Calculated properties

According to EAM (force field), Zr2Ni (space group I4/mcm) (-2.4% biaxial strain in the (001) plane) has a strain-induced change in total energy of 10.09 meV atom⁻¹ and an average in-plane stress (σ_xx + σ_yy)/2 (tensile > 0) of -3.926 GPa.
According to DFT (PBE), ScAlN2 (space group C2/m) has a unit-cell edge length a of 13.49 angstrom, a cell parameter along the b axis of 3.033 angstrom, a cell length c of 6.049 angstrom, a volumetric mass density of 4.130 g/cm³, a mean nearest-neighbor separation of 2.096 angstrom and a cell angle beta (conventional cell) of 103.0 °.
According to DFT-LDA, ZnAl2S4 (space group No. 227) (remark: without LO-TO splitting) has a highest Γ-point phonon frequency of 457 cm^-1.
At the r²SCAN+D3(BJ)-ATM level, PdAu4Cu3Sn4 (space group No. 12) (external pressure of 6 GPa) shows a mean atomic volume of 17.2 Å^3/atom.
At the DFT (PBE) level, ZrSnSe4 (space group No. 115) shows a mean atomic volume of 26.2 Å^3/atom.
At the DFT (PBEsol) level, MgCdZn2Te4 (space group No. 6) (remark: without LO-TO splitting) shows a highest Γ-point phonon frequency of 275 cm^-1.
At the SevenNet-0 (machine-learned potential) level, K2VCS (space group No. 187) shows a mean atomic volume of 23.2 Å^3/atom.
According to DFT (PBEsol), wurtzite CdO (under biaxial strain of +2% in the (0001) plane) has a mean atomic volume of 16.2 Å^3/atom. Experiment gives unstrained CdO (Fm-3m) a volume of 12.94 Å³/atom (diffraction).
At the PBE+U level, Co3Bi4O6F6 (space group No. 1) shows a magnetic moment per atom of 0.16 μB/atom.
According to DFT (PBEsol), TaVSe5 (space group No. 6) has a mean atomic volume of 27.3 Å^3/atom.
At the PBE+D3(BJ) level, γ-Si3N4 shows a ΔE relative to P63/m of 80.63 meV atom⁻¹.
According to DFT (PBE), HfNi6Si6 (space group No. 191) has a ΔH_f of -0.54 eV atom⁻¹.